{"formula": "Sr2FeO3H", "sg": "Immm", "xc": "rMS-RPBEl", "remark": "doubtful: it includes the strain energy of another functional's geometry", "energy of formation [eV per atom]": -1.8}
{"formula": "C3H3N7O3", "sg": "P-1, triclinic", "xc": "DFT-LDA", "remark": "doubtful", "hole mass (harmonic mean over directions) [m_e]": 4.044}
{"formula": "Sc5PdAl4", "sg": "P4/mmm", "case": "on the lattice of Sc5PdGa4", "xc": "HSE12+SOC", "computed band gap [eV]": 0.0}
{"formula": "TaNbCN", "sg": "Cm", "xc": "DFT (PBEsol)", "volume [Å³ per atom]": 11}
{"formula": "C18H10Cl2O2S2", "sg": "P-1", "xc": "HSE06+D3(BJ)", "computed band gap [eV]": 2.0, "measured": "optical gap = 2.08 eV (295 K, optical spectroscopy)"}
{"formula": "Ag3K2LiO8V2", "sg": "P-4, tetragonal", "case": "(001) in-plane biaxial strain of +2%, no out-of-plane cell relaxation", "xc": "DFT (PBEsol)", "hole mass (harmonic mean over directions) [m_e]": 1.571, "energy relative to the unstrained cell [meV/atom]": 4.870, "mean in-plane stress, positive in tension [GPa]": 2.901}
{"formula": "TlCuBrI", "sg": "P3m1", "xc": "HSE06 hybrid DFT", "computed smallest direct gap [eV]": 2.603, "hole mass (harmonic mean over directions) [m_e]": 0.685}
{"formula": "ordered SrMg0.25Zn0.75", "sg": "Cmmm, orthorhombic", "xc": "AM05", "remark": "doubtful: it includes the strain energy of another functional's geometry", "energy relative to the P4/mmm order [meV/atom]": -8.976}
{"formula": "B2 RuTi", "xc": "PET-OMat-S (machine-learned potential)", "volume [Å³ per atom]": 15, "measured": "volume = 14.42 Å³/atom (diffraction)"}
{"formula": "TaRu3O8", "sg": "R-3", "xc": "SevenNet-0 (machine-learned potential)", "bulk modulus [GPa]": 250}
{"formula": "Al3Mo4Nb", "sg": "P4/mmm, tetragonal", "xc": "r2SCAN meta-GGA", "density [g/cm³]": 7.356, "mean distance to the nearest neighbour [Å]": 2.635, "lattice constant a [Å]": 4.681, "lattice constant c [Å]": 5.745, "mean distance from the Al site to its 8 nearest neighbours [Å]": 2.719}
{"formula": "Ca2MoO8Se", "sg": "I-4, tetragonal", "case": "sheared by +3.6% between the [110] and [001] axes", "xc": "r2SCAN+rVV10", "computed band gap [eV]": 4.4}
{"formula": "ErNaO2", "sg": "I41/amd, tetragonal", "xc": "DFT (PBEsol)", "density [g/cm³]": 7.023, "mean distance to the nearest neighbour [Å]": 2.256, "lattice constant a [Å]": 4.559, "lattice constant c [Å]": 10.12, "mean distance from the Er site to its 6 nearest neighbours [Å]": 2.279}
{"formula": "Au3Co2Fe2Pd5", "sg": "Cm, monoclinic", "xc": "DFT (PBEsol)", "mean distance from the Pd site to its 12 nearest neighbours [Å]": 2.719}
{"formula": "ordered GaTe0.5Se0.5", "sg": "P63mc, hexagonal", "xc": "r2SCAN+D3(BJ)", "energy of formation [eV per atom]": -0.5}
{"formula": "CSe2", "sg": "Pa-3", "xc": "DD-r2SCANH", "computed band gap [eV]": 4.1}
{"formula": "Co3FeHf2", "sg": "R-3m, rhombohedral", "xc": "SevenNet-l3i5 (machine-learned potential)", "lowest optical phonon at the zone centre (negative if imaginary) [cm⁻¹]": 100.5}
{"formula": "Au2BaF12", "sg": "P-4m2, tetragonal", "xc": "r2SCAN+D3(BJ)", "remark": "doubtful", "hole mass (harmonic mean over directions) [m_e]": 3.499}
{"formula": "NiSi4Ta2Ti", "sg": "Pm, monoclinic", "xc": "DFT (PBEsol)", "density of states within about 0.2 eV of the Fermi level [states/eV per atom]": 0.370}
{"formula": "CoPd2PtTe6", "sg": "R-3, rhombohedral", "case": "external pressure of 1.5 GPa", "xc": "rev-vdW-DF2", "computed band gap [eV]": 0.0}
{"formula": "CuN2Zr", "sg": "P3m1, trigonal", "xc": "r2SCAN meta-GGA", "density [g/cm³]": 6.356, "mean distance to the nearest neighbour [Å]": 2.015, "lattice constant a [Å]": 3.269, "lattice constant c [Å]": 5.159, "mean distance from the Cu site to its 4 nearest neighbours [Å]": 2.047}
{"formula": "KScTe2", "sg": "R-3m, rhombohedral", "xc": "DFT (PBEsol)", "energy of formation [eV per atom]": -1.2}
{"formula": "FeMnSe2", "sg": "P-4m2, tetragonal", "case": "uniaxially strained by +1.5% along [001]", "xc": "DFT-LDA", "density of states within about 0.2 eV of the Fermi level [states/eV per atom]": 0.890, "mean Fermi velocity [10⁵ m/s]": 2.363, "spin polarisation near the Fermi level [%]": 5.12, "largest spin moment on one atom [μB]": 1.727}
{"formula": "FeIr3", "sg": "Pm-3m", "xc": "MS-B86bl", "volume [Å³ per atom]": 14}